Computed values

| compound | symmetry | functional | result | expt. |
|---|---|---|---|---|
| C15 ScIr2 | Fd-3m | SCAN | lattice constant a 7.302 Å | a = 7.348 Å (C15) |
| cubic K | Im-3m | vdW-DF2 | lattice constant a 5.173 Å | a = 5.33 Å (bcc, 300 K) |
| cubic Cs2SnI6 | Fm-3m | r2SCAN meta-GGA | lattice constant a 11.839 Å | a = 11.67 Å |
| alpha-MoSi2 | I4/mmm | r²SCANh | lattice constant a 3.193 Å; lattice constant c 7.796 Å | a = 3.205, c = 7.845 Å (tetragonal MoSi2-type, powder X-ray diffraction) |
| orthorhombic KTiO(AsO4) | Pna21 | r²SCAN+rVV10 | lattice constant a 13.076 Å; lattice constant b 6.555 Å; lattice constant c 10.734 Å | a = 13.103, b = 6.558, c = 10.746 Å (293 K, diffraction, on the paper's own axes) |
| chalcopyrite CuAlSe2 | I-42d | MS2 | lattice constant a 5.570 Å; lattice constant c 11.033 Å | a = 5.606, c = 10.901 Å (chalcopyrite) |
| orthorhombic Cs2HgSn3S8 | P212121 | vdW-DF3-opt2 | lattice constant a 7.670 Å; lattice constant b 12.097 Å; lattice constant c 18.032 Å | a = 7.667, b = 12.341, c = 17.901 Å (293 K, diffraction, on the paper's own axes) |
| orthorhombic CaIrO3 | Cmcm | BEEF-vdW | lattice constant a 3.212 Å; lattice constant b 9.939 Å; lattice constant c 7.376 Å | a = 3.146, b = 9.864, c = 7.299 Å (powder X-ray diffraction, on the paper's own axes) |
| zinc-blende BeS | F-43m | HSE06+D3 | lattice constant a 4.797 Å | a = 4.862 Å (zinc blende) |
| K2Mo3O10 | C2/c | HSEsol | lattice constant a 14.037 Å; lattice constant b 7.974 Å; lattice constant c 8.782 Å; cell angle β 98.93 degrees | - |
| mullite-type Bi2Ga4O9 | - | DFT (PBE) | lattice constant a 8.058 Å; lattice constant b 8.465 Å; lattice constant c 6.000 Å | a = 7.934, b = 8.301, c = 5.903 Å (diffraction, on the paper's own axes) |
| TaCl5 | C2/m | r²SCAN0 | lattice constant a 18.966 Å; lattice constant b 18.126 Å; lattice constant c 6.052 Å; cell angle β 90.63 degrees | - |